crystal & space group & case & theory & remark & result & experimental value \\
\hline
21R-SiC & R3m & - & DFT (LDA) & - & CBM effective mass 0.51 m₀ & SiC (α, wurtzite, P63mc): electron mass = 0.6 m_e \\
ZrTi$_{2}$Si$_{2}$Ge & Cmmm & +1.5% [100] uniaxial strain, lateral dimensions fixed & rSCAN & - & theoretical energy gap 0.00 eV & - \\
CuAu-ordered Al$_{0.5}$In$_{0.5}$As & - & +1.6% uniaxial deformation along [110] & GW (G0W0@PBE) & - & theoretical smallest valence-to-conduction band gap at the same k-point 1.118 eV & - \\
In4PSb3 & Pmm2 & - & optB88-vdW & doubtful: it includes the strain energy of another functional's geometry & ΔE$_{f}$ -0.09 eV/atom & - \\
SnSi4C5 & P3m1 & -0.75% biaxial strain in the (0001) plane & MACE-MPA-0 (machine-learned potential) & - & cell volume per atom 11.5 Å3/atom & - \\
Al$_{7}$P$_{4}$As$_{3}$ & R3m & R3m ordering, 43% unlike pairs & PET-OMAD-S (machine-learned potential) & - & ΔE$_{f}$ -0.50 eV/atom & - \\
ferroelectric LiNbO$_{3}$ & - & biaxially strained by +0.75% in the (0001) plane & RPBE & - & hole effective mass m$_{h}$* harmonically averaged over directions 2.268 m₀; total energy per atom referenced to zero strain 0.546 meV atom⁻¹; ⟨σ$_{∥}$⟩ (tension positive) 1.351 GPa & - \\
hexagonal LaCl$_{3}$ & - & pressurized to 2 GPa & DFT-r2SCAN & - & theoretical energy gap 4.59 eV & LaCl3 (P63/m) at ambient pressure: band gap = 7.0 eV \\
RuW$_{2}$NbO$_{8}$ & Cmmm & pressurized to 9 GPa & DFT-PBEsol & doubtful & D(E) averaged from about 0.4 eV below to about 0.4 eV above E$_{F}$ 0.301 states/eV per atom & - \\
rock-salt GeS & Fm-3m & - & DFT-PBEsol & - & G$_{VRH}$ 54.26 GPa; Hill-averaged Young's modulus 130.5 GPa; second-order elastic constant C$_{11}$ 203.0 GPa; second-order elastic constant C$_{12}$ 8.21 GPa; second-order elastic constant C$_{44}$ 35.90 GPa; Poisson's ratio (Hill) 0.203 & - \\
NaLiTaNbO$_{6}$ & R3 & biaxially strained by -2.4% in the (0001) plane & DFT-PBE & - & total energy per atom referenced to zero strain 9.728 meV atom⁻¹; ⟨σ$_{∥}$⟩ (tension positive) -5.466 GPa & - \\
ordered Sc$_{0.8}$In$_{0.2}$N & Immm & biaxially strained by -0.8% in the (010) plane & DFT-PBE & - & distance from In to its farthest first-shell neighbor 2.325 Å; (010) out-of-plane strain 0.563 % & - \\